Computed values

- BaKP (F-43m), under biaxial strain of +2.4% in the (110) plane: QSGW theoretical direct band gap 2.487 eV
- CuNi6Ru (P4/mmm): PBEsol+DMFT maximum dynamically screened moment of a d shell in the paramagnetic state 0.409 μB, largest instantaneous d-shell magnetic moment 1.578 μB, quasi-particle mass in units of the bare band mass 1.784
- Zn4Ir4MgLi3 (Cm): DFT-r2SCAN calculated density 10.95 g/cc, average nearest-neighbor distance 2.617 Å, lattice parameter a 5.536 Å, lattice parameter b 8.529 Å, unit-cell parameter c 7.037 Å, lattice angle β of the conventional cell 101.1 deg
- Al8As3Sb5 (R3m), R3m order with 38% unlike pairs: DFT-r2SCAN mean atomic volume 27.0 Å³/atom
- WC-type zirconium monotelluride, uniaxial [11-20] strain of +1.2%: DFT-PBEsol density of electronic states g(E) within roughly 0.2 eV on either side of the Fermi level 0.160 states/eV per atom, average vF 2.799 10⁵ m/s, total energy per atom referenced to zero strain 0.935 meV/atom, uniaxial stress σ (positive in tension) 1.107 GPa
- Li6UO6 (R-3m), +3% biaxial strain in the (0001) plane, other dimensions held: DFT-PBEsol lowest optical-branch frequency at the BZ center (negative for an imaginary mode) 75.97 cm⁻¹, direction-averaged optical dielectric constant 3.178, static refractive index n(0) averaged over directions 1.783, birefringence Δn (ne − no) -0.078
- BiNiO3 (Imma): WC density of electronic states g(E) within roughly 0.2 eV on either side of the Fermi level 0.399 states/eV per atom, spin polarization ratio near the Fermi energy -8.65 %, largest atomic spin magnetic moment 0.395 μB; vs experiment: BiNiO3 (P-1): ordered moment = 1.76 μB (for Ni, 5 K, neutron powder diffraction)
- Ru3VNbGe2 (R3m): DFT (LDA) (remark: doubtful: it includes the strain energy of another functional's geometry) ΔEf -0.38 eV per atom
- BaRbP (F-43m): DFT-PBEsol lowest optical-branch frequency at the BZ center (negative for an imaginary mode) 86.81 cm⁻¹, E_onset (α = 10 μm⁻¹) 1.914 eV, reflectivity R(λ = 589 nm) 33.53 %, refractive index at 589 nm 3.535, optical constant k at λ = 589 nm 0.841, refractive index at 193 nm 1.144
- Pd3MgNb6 (Amm2): DFT-r2SCAN density of electronic states g(E) within roughly 0.2 eV on either side of the Fermi level 0.734 states/eV per atom, VRH shear modulus G 54.10 GPa, isotropic Young's modulus in the Voigt–Reuss–Hill (VRH) scheme 146.1 GPa, VRH Poisson's ratio 0.350, vL (polycrystal) 5.176 km s⁻¹, transverse wave speed cT in a polycrystalline solid 2.486 km s⁻¹
- Ir6Hf3LuY2 (Immm): DFT-r2SCAN mean atomic volume 18.3 Å³/atom
- Y2Ba2O5 (P4/mmm): TM (remark: doubtful) reciprocal of the direction-averaged inverse hole effective mass 1.283 m₀